Computed values

formula & symmetry & system & functional & remark & result \\
\hline
VTe3 & Cmcm & - & r2SCAN+rVV10 & - & largest local moment 1.06 Bohr magnetons; μ_0M_s 0.00 T; absolute spin polarisation at the Fermi level 0.00 %; energy gain of the FM state over the most stable alternative spin configuration -19 meV per magnetic atom \\
BaMo3Te3 & P63/m, no. 176 & (23-50)-oriented surface & r2SCAN+rVV10 & perhaps lowered by a distortion & surface energy 0.58 J/m² \\
YRh3As2 & C2/m, no. 12 & (11-3)-oriented surface & r2SCAN & - & E_ads(O) from r2SCAN -0.39 eV; E_ads(C) from r2SCAN 2.29 eV; r2SCAN adsorption energy of C relative to that of O 2.673 eV \\
CsCl-type nickel beryllide & - & (110)-oriented surface, no spin & r2SCAN & - & electron work function 5.21 eV \\
YTh3As4 & Pm-3m, no. 221 & - & r2SCAN & - & net magnetic moment μ 0.00 μB per atom \\
Zr3Si & P42/n & (100) surface & r2SCAN & - & surface energy 1.95 J/m² \\
columbite-type calcium metaniobate & - & - & a hybrid's calculation of manganese's light (HSE06 ΔSCF on r2SCAN+U's structure, scaled to measurement) & - & luminescence energy of divalent manganese 1.98 eV \\
Dy2TeS2 & Immm, no. 71 & - & r2SCAN, without spin-orbit coupling, at 300 K & - & electron density-of-states effective mass 0.59 m0; density of states effective mass of holes mdh 0.80 m0 \\
HgGa4As4S & Cm & - & r2SCAN+rVV10 & - & modulus of rigidity (G) 39 GPa; Young's modulus 99 GPa \\
Ca2InPN4 & Pmn21, no. 31 & - & HSE06 & - & V/N 14.2 Å³ per atom \\
W2AlB2 & Cmmm, no. 65 & - & r2SCAN & - & formation energy from the elements -0.30 eV per atom \\
CaEuN2 & C2/m, no. 12 & - & r2SCAN+rVV10 & - & modulus of rigidity (G) 48 GPa; Young's modulus 118 GPa \\
RbV3O8 & P21/m & - & DD-RSH-CAM with spin-orbit coupling & - & calculated band gap 5.06 eV \\
Li4PtIn & P6/mmm, no. 191 & - & r2SCAN & - & formation energy from the elements -0.46 eV per atom \\
tetragonal perovskite sodium metatantalate & - & (102)-oriented surface & r2SCAN & - & surface energy 1.07 J/m² \\
Fe5Ni3 & P4/mmm & - & r2SCAN & - & formation energy from the elements -0.06 eV per atom \\